Calculated properties

When AsBa2O6Sc (space group Fm-3m, no. 225) is calculated with DD-r2SCANH, the calculated largest energy gap near the Fermi level is 5.523 eV and the calculated E_gap (HOMO-LUMO) is 5.523 eV.

When C(N) (site 3 of 4) in InN4Sc3 (space group Cmmm, no. 65) (on 1 of 16 sublattice sites) is calculated with DD-PBE0 (remark: doubtful: the run may have ended in a false, metastable or unconverged electronic or spin state), the calculated largest energy gap near the Fermi level is 0.766 eV, the total spin magnetic moment of the cell is 0.250 μB and the highest spin magnetic moment among all atomic sites is 0.065 μB.

When neutral Vac(Rh) in LiRhSnZr (space group F-43m, no. 216) (32-atom host supercell) is calculated with hybrid DFT (HSE06), the calculated largest energy gap near the Fermi level is 0.900 eV, the calculated E_gap (HOMO-LUMO) is 0.000 eV, the total spin magnetic moment of the cell is 1 μB and the highest spin magnetic moment among all atomic sites is 0.068 μB.

We ran hybrid DFT (HSE06) on neutral Vac(Cd) in AgCdKS2 (space group P2/c, no. 13) (30-atom host supercell) and found that its calculated largest energy gap near the Fermi level is 2.652 eV and its calculated E_gap (HOMO-LUMO) is 2.652 eV. Experimentally, undoped AgCdKS2 (alloy, P-3m1) has a band gap of 1.92 eV (diffuse reflectance).

When W(Ta) in BaO6Ta2 (space group C2/m, no. 12) (on 1 of 12 sublattice sites) is calculated with DFT-PBEsol, the calculated largest energy gap near the Fermi level is 3.201 eV and the calculated E_gap (HOMO-LUMO) is 0.336 eV. Measurements on undoped BaO6Ta2 (orthorhombic) find a band gap of 4.1 eV.

When P(Se) (site 4 of 5) in Ge7SSe5Te (space group Cm, no. 8) (on 1 of 15 sublattice sites) is calculated with hybrid DFT (HSE06), the calculated largest energy gap near the Fermi level is 0.274 eV and the calculated E_gap (HOMO-LUMO) is 0.000 eV.

We ran SCAN+rVV10 on Ta2O5 (space group Cmmm) and found that its calculated largest energy gap near the Fermi level is 2.583 eV and its calculated E_gap (HOMO-LUMO) is 2.583 eV. Experiment gives Ta2O5 (phase not stated) a band gap of 4.0 eV (n-type).

We ran GW (G₀W₀@r2SCAN) on P(S) (2-fold site) in GePtS2Se (space group C2/m, no. 12) (doped with 12.5% phosphorus) and found that its calculated largest energy gap near the Fermi level is 0.657 eV and its calculated E_gap (HOMO-LUMO) is 0.633 eV.